rhombohedral GaLu3O6 (No. 148) was studied in r2SCAN meta-GGA, where its calculated band-gap energy equals 4.44 eV.

Within DFT (PBEsol), trigonal ordered Sn0.25Si0.75 (No. 156) is found to have a G_VRH of 41.16 GPa, an E_Hill of 104.1 GPa, a C11 of 128.5 GPa, a C12 of 52.52 GPa, a C13 of 32.85 GPa and a C33 of 169.1 GPa.

The (100) surface of TiVO4 (I-4m2) (5.7 Å film) was studied in DFT (PBEsol) (remark: doubtful: it includes the strain energy of another functional's geometry), where its surface energy per unit area equals 0.72 J m-2.

orthorhombic Fe3Mn2 (No. 71) was studied in MEAM (force field), where its atomic volume equals 12.0 Å³/atom.

Within DFT (PBE), cubic cesium hexaiodostannate (No. 225) is found to have an atomic volume of 48.6 Å³/atom. Measurements on Cs2SnI6 (Fm-3m) find a volume of 43.67 Å³/atom (293 K, diffraction).

luzonite Al0.25Ga0.75As (No. 215) was studied in DFT (PBEsol), where its atomic volume equals 22.7 Å³/atom.

orthorhombic O9SnSr3Ti2 (No. 65) was studied in MACE-MPA-0+D3(BJ) (machine-learned potential), where its atomic volume equals 12.5 Å³/atom.

The (001) facet of cubic tin diselenide (No. 227) (film thickness 11.1 Å) was studied in revPBE (remark: doubtful: it includes the strain energy of another functional's geometry), where its surface energy per unit area equals 0.14 J m-2.

Within MACE-MPA-0 (machine-learned potential), the (001) surface of HfZrO4 (P21) (10.5 Å film) is found to have a surface energy per unit area of 2.32 J m-2.

CdSnSb2 (R3m) was studied in rSCAN, where its DOS within ~0.4 eV of E_F equals 0.195 states/eV per atom.

The (100) facet of orthorhombic titanium monoselenide (No. 62) (film thickness 12.8 Å) was studied in PET-OMat-S (machine-learned potential), where its surface energy per unit area equals 1.44 J m-2.

Co3AlFe2 (P-3m1) was studied in PET-OMat-S (machine-learned potential), where its atomic volume equals 11.6 Å³/atom.

Within DFT (PBE), the (001) facet of orthorhombic B4Fe2Mo (No. 71) (film thickness 6.3 Å) is found to have a DOS within ~0.2 eV of E_F of 0.525 states/eV per atom, a DOS spin polarization near E_F of -30.28 % and a largest local spin magnetic moment μ_spin of 1.673 Bohr magnetons.

Within DFT-LDA, a neutral antimony-on-gallium antisite (Sb_Ga) (site 4 of 4) in monoclinic Al3Ga4Sb7 (No. 8) (42-atom supercell, referenced to the pure elements) (remark: doubtful) is found to have a defect formation enthalpy ΔH_f of 1.70 eV.

cubic barium aluminum tantalate (No. 225) was studied in HSE06+D3(BJ)-ATM, where its calculated widest gap in the density of states around E_F equals 5.206 eV and its calculated E_LUMO − E_HOMO equals 5.206 eV.

A bismuth-on-molybdenum substitution (Bi_Mo) in hexagonal ordered W0.5Mo0.5SSe (No. 187) (1 of 4 replaced) was studied in MACE-MPA-0+D3(BJ) (machine-learned potential), where its energy of substitution equals 5.30 eV.

Within vdW-DF-cx, a neutral native hafnium interstitial (Hf_i) in zinc-blende hafnium carbide (No. 216) (supercell of 32 atoms, under hafnium-rich conditions) (remark: doubtful: it includes the strain energy of another functional's geometry) is found to have a defect formation enthalpy ΔH_f of 2.70 eV.

The (10-10) surface of 6H-ZnS (P63mc) (4.3 Å film) was studied in revPBE+D3, where its IP equals 4.49 eV. As measured, ZnS (phase not stated) has an ionisation energy of 7.5 eV.

Within PBE0@PBE, a 2D slab of antimonselite (antimony triselenide) (N = 2 layers) is found to have a calculated smallest valence-to-conduction band gap at the same k-point of 1.975 eV. In experiments on bulk Sb2Se3 (orthorhombic, Pnma), the smallest direct gap is 1.17 eV (298 K).

The (0001) surface of dhcp Al (P63/mmc) (4.7 Å film) was studied in PET-OMAD-S (machine-learned potential), where its surface energy per unit area equals 0.87 J m-2. As measured, Al (Fm-3m) has a mean surface energy of 1.14 J/m² (at 23-32% of melting temperature, possibly oxidized surface, void annealing).

An arsenic-on-selenium substitution (As_Se) (next to 1 Mo and 2 Ta) in a sheet of MoSe4Ta (1 of 24 replaced) was studied in DFT (PBE), where its unit cell dimension a equals 3.401 Å, its b-axis lattice constant equals 5.896 Å, its thickness between the outermost atoms equals 3.548 Å, its mean dopant–neighbour distance over the 3 closest atoms equals 2.587 Å and its relative variation of the area per atom equals -0.312 %.

Within DFT (PBE), the (010) facet of monoclinic CuIn2 (No. 12) (film thickness 7.1 Å) is found to have a surface energy per unit area of 0.39 J m-2.

Within DFT-LDA, Si3Ge2C3 (Fmm2) is found to have an atomic volume of 13.1 Å³/atom.

The (10-10) surface of InSc2N3 (P-3m1) (11.2 Å film) was studied in DFT (PBE), where its calculated smallest valence-to-conduction band gap at the same k-point equals 0.385 eV.

The (10-10) facet of trigonal AsB6N3P2 (No. 157) (film thickness 8.7 Å) was studied in DFT (PBE), where its electron affinity (EA) equals 3.92 eV.

Within r²SCAN+rVV10, monoclinic NiO6TiY2 (No. 14) is found to have a magnetization M of 0.20 μB/atom.

Within DFT (PBE), the (010) facet of orthorhombic NbSn2 (No. 70) (film thickness 9.8 Å) is found to have a DOS within ~0.2 eV of E_F of 0.654 states/eV per atom.

rhombohedral ordered Mg3Sb1.5As0.5 (No. 166) was studied in DFT (PBEsol), where its atomic volume equals 27.3 Å³/atom.

The (110) facet of monoclinic indium(III) oxide (No. 12) (film thickness 6.4 Å) was studied in LAK, where its IP equals 7.05 eV. Measurements on In2O3 (Ia-3) find an ionisation energy of 8.15 eV.

A 2D slab of GeSSe was studied in r²SCAN+D3(BJ)-ATM, where its electron affinity (EA) equals 5.88 eV.

The (10-10) facet of wurtzite cadmium selenide (No. 186) (film thickness 15.2 Å) was studied in r2SCAN meta-GGA, where its calculated band-gap energy equals 1.38 eV. In experiments on bulk CdSe (hexagonal, P63mc), the band gap is 1.74 eV.

Within DFT-LDA, a 2D slab of monoclinic O3PbSn2 (No. 11) (N = 2 layers) is found to have an electron affinity (EA) of 3.34 eV.